Computed values

(110)-oriented ordered Mg0.5Zn0.5O surface (P4/mmm, tetragonal), 6.4 Å film by HSE03 → computed energy band gap 2.54 eV; vs measured: Mg0.5Zn0.5O (alloy): band gap = 4.5 eV (film, metastable solid solution)
ZnWO4 (P2/c), (001) surface, 10.0 Å film by HSE06@PBE → computed energy band gap 5.20 eV
(100)-oriented W3Ge2Si4 surface (C2/m, monoclinic), 11.9 Å film by r²SCAN+SOC → computed energy band gap 0.00 eV
(10-10)-oriented 2H-SiC surface, 8.0 Å film, hydrogen-capped by DFT (PBE) → computed energy band gap 2.98 eV; vs measured: bulk SiC (2H, P63mc): band gap = 3.3 eV
zinc-blende HgSe (F-43m), (110) surface, 6.5 Å film by PBEsol+D3 → computed energy band gap 0.76 eV; vs measured: bulk HgSe (F-43m): band gap = 0.0 eV (zero-gap material)
ilmenite-type MgGeO3 by HSE06@PBE → computed energy band gap 6.05 eV; vs measured: MgGeO3 (Pbca): optical gap = 5.68 eV (polycrystal, 295 K, diffuse reflectance)
(11-20)-oriented ordered Ge0.5Si2.5C surface (R3m, rhombohedral), 8.2 Å film by PBE+D3 → computed energy band gap 0.00 eV
HfSnS2Se2 (Pm), sheet, 1 layer by DFT (PBE) → computed energy band gap 0.00 eV
Hf4P2Se3SCl2, atomically thin sheet by HSE06 hybrid DFT → computed energy band gap 0.79 eV
(001)-oriented GeSb surface (Fm-3m, cubic), 8.6 Å film by DFT (PBEsol) → computed energy band gap 0.00 eV
YAlF6 (P4/mmm) by r2SCAN meta-GGA → computed energy band gap 7.27 eV
(010)-oriented PtNiGe2 surface (Pmc2_1, orthorhombic), 18.2 Å film by DFT (PBE) → computed energy band gap 0.00 eV
ordered Sn0.0625Ge0.0625Si0.875 (Amm2, orthorhombic) by HSE06 hybrid DFT → computed energy band gap 0.99 eV
ordered Sn0.5Ge0.5O2 (Pmn2_1, orthorhombic) by HSE06 hybrid DFT → computed energy band gap 2.39 eV
(11-20)-oriented CuPt-ordered GaP0.5As0.5 surface, 4.0 Å film by DFT (PBE) → computed energy band gap 1.75 eV; vs measured: bulk GaP0.5As0.5 (alloy, F-43m): band gap = 2.05 eV
Ni3Ir (Pm-3m, cubic) by DFT (PBE) → computed energy band gap 0.00 eV
Sc2AsPO8 (I-4m2) by rSCAN → computed energy band gap 4.88 eV
(001)-oriented V3Si4As2 surface (C222, orthorhombic), 6.4 Å film by DFT (PBEsol) → computed energy band gap 0.00 eV
TiAuAg2 (P4/mmm), (110) surface, 9.5 Å film by DFT (PBEsol) → computed energy band gap 0.00 eV
(110)-oriented ordered Ge0.875Si0.125 surface (C2/m, monoclinic), 13.0 Å film, hydrogen-capped by r2SCAN meta-GGA → computed energy band gap 0.85 eV
PbSnSTe (R3m, rhombohedral) by HSE06 hybrid DFT (remark: doubtful: the step to a band edge, which was taken from another method's bands, may not hold here) → computed energy band gap 0.59 eV
(010)-oriented monoclinic HfO2 surface (P2_1/c, monoclinic), 10.4 Å film by RPBE → computed energy band gap 1.67 eV; vs measured: bulk HfO2 (monoclinic, P21/c): band gap = 5.7 eV
ordered MoS0.5Se1.5 (Cm, monoclinic), atomically thin sheet, 3 layers by HSE06@PBE → computed energy band gap 1.30 eV
CSi2 (Imm2), (100) surface, 8.0 Å film by DFT (PBE) (remark: doubtful: the gap is so narrow that the bands may be crossed or inverted) → computed energy band gap 0.14 eV